Benchmark for FeSO4·2H2O (Pccn)

### Volume
| source | value | notes |
|---|---|---|
| r2SCAN+U | 9.28 Å³/atom | calculated |
| measured | 9.17 Å³/atom | 293 K, diffraction |